formula	space group	case	method	volume [Å³ per atom]	lab value
Cd2Zn2STe3	R3m	-	Stillinger-Weber (force field)	28.4	-
zinc sulphide (ZnS)	P3m1, no. 156	+1% biaxial strain in the (10-10) plane	r2SCAN	19.8	unstrained ZnS (16-layer polytype, P63mc): volume 19.78 Å³/atom (diffraction)